- cubic CaF2, (001)-plane biaxial strain: +2%, cell clamped out of plane: PBEsol lowest optical phonon at the zone centre (negative if imaginary) 226.5 cm⁻¹
- CoSbS (P213), -1.6% biaxial strain in the (001) plane: PBEsol energy relative to the unstrained cell 8.795 meV/atom, mean in-plane stress, positive in tension -5.614 GPa
- tetragonal Pb2ZrNbO6 (P4mm): r²SCAN volume 14.2 Å³/atom
- CrGaF5 (Immm), +1.5% biaxial strain in the (010) plane: PBEsol density of states within about 0.2 eV of the Fermi level 0.187 states/eV per atom, spin polarisation near the Fermi level 100 %, largest spin moment on one atom 3.676 μB, mean in-plane stress, positive in tension 4.118 GPa
- Sn2SiGeSe8, sheet, +2.4% equibiaxial in-plane strain: PBE (remark: doubtful: the gap is so narrow that the bands may be inverted) hole mass (harmonic mean over directions) 0.477 m_e
- monoclinic InB5N5P (Cm): PBE+D3(BJ) density 2.986 g/cm³, mean distance to the nearest neighbour 1.549 Å, lattice constant a 13.12 Å, lattice constant b 2.528 Å, β of the conventional cell 116.7 °, mean distance from the In site to its first shell of neighbours 2.148 Å
- trigonal Y2CdSe4 (P3m1), at 1.5 GPa: HSE06 calculated smallest direct gap 1.125 eV
- rhombohedral Al5BN6 (R3): PBEsol hole mass (harmonic mean over directions) 0.679 m_e
- AgCu7O4 (P2/m), +0.75% biaxial strain in the (010) plane: PBEsol volume 13.2 Å³/atom
- trigonal ordered MoSe1.5Te0.5 (P3m1), uniaxial [11-20] strain of -2.4%: HSE06 calculated smallest direct gap 1.651 eV; vs experiment: MoSe1.5Te0.5 (alloy, P63/mmc): optical gap 1.42 eV (1 layer, photoluminescence peak)
- A-La2O3: PBE+D3 (remark: doubtful: it includes the strain energy of another functional's geometry) energy of formation -3.38 eV/atom; vs experiment: formation enthalpy -1793.7 kJ/mol (A-type hexagonal)
- HfO2 (P42/nmc): GW (G0W0@LDA) calculated smallest direct gap 6.554 eV; vs experiment: HfO2 (phase not stated): smallest direct gap 5.9 eV
- monoclinic HfTiTa2Si8 (Pm), (001) plane strained biaxially by -3.6%: r²SCAN calculated band gap 0.00 eV
- gamma-ZrH (P42/mmc): SevenNet-l3i5 (machine-learned potential) energy of formation -0.42 eV/atom
- GeSi7 (P-4m2), -3% biaxial strain in the (001) plane: PBE0 calculated band gap 1.47 eV
- NbS2Cl2, sheet: HSE06@PBE calculated smallest direct gap 2.637 eV
- orthorhombic Cs2MnTe2 (Ibam), uniaxial [010] strain of -3%: LDA net moment 1.00 μB/atom
- ZrSSe, sheet, +1% equibiaxial in-plane strain: PBE energy relative to the unstrained cell 2.180 meV/atom, mean in-plane stress, positive in tension 0.833 N/m
- Mg4SnSiO8 (P2/m), at 3 GPa: HSE06@PBE calculated band gap 5.27 eV
- BiSbTe3, sheet, in-plane uniaxial ε = -1.5%, ⊥ shortest lattice translation: PBE+D4 calculated band gap 0.87 eV
- monoclinic ordered InSe0.75S0.25 (Pm): PBEsol+D3(BJ) calculated band gap 0.29 eV
- Co3MnSiO7 (P63): PBE+U net moment 0.00 μB/atom
- hexagonal Co3NiCu3Zn (P-6m2), at 8 GPa: r²SCAN net moment 0.68 μB/atom
- hexagonal ZrN (P63/mmc), at the lattice parameters of NbN: PW91 density of states within about 0.2 eV of the Fermi level 0.312 states/eV per atom, mean Fermi velocity 5.078 10⁵ m/s